First-principles data

YCoC (space group Cmcm) by r²SCAN → calculated energy band gap 0.00 eV; vs measured: YCoC (P42/mmc): band gap = 0 eV (a metal, no gap)
Ag$_{2}$Hg$_{2}$GeO$_{5}$ (space group P$\bar{4}$) by r²SCAN+rVV10 → calculated energy band gap 0.00 eV
TiB$_{4}$O$_{8}$ (space group Pnma) by HSE → calculated energy band gap 3.88 eV
B$_{3}$PS$_{2}$ (space group R3m) by HSE → calculated energy band gap 2.03 eV
CrTeI (space group R3m) by HSE → calculated energy band gap 1.31 eV
MgSe (space group P4$_{2}$/mnm) by r²SCAN → calculated energy band gap 3.29 eV; vs measured: MgSe (zinc blende, F-43m): band gap = 4.05 eV (300 K)
Rh$_{2}$GeS$_{5}$ (space group P$\bar{1}$) by r²SCAN+rVV10 → calculated energy band gap 0.48 eV
3R-AgFeO$_{2}$ by r²SCAN+U → calculated energy band gap 1.57 eV; vs measured: optical gap = 1.82 eV (3-layer polytype, powder, diffuse reflectance)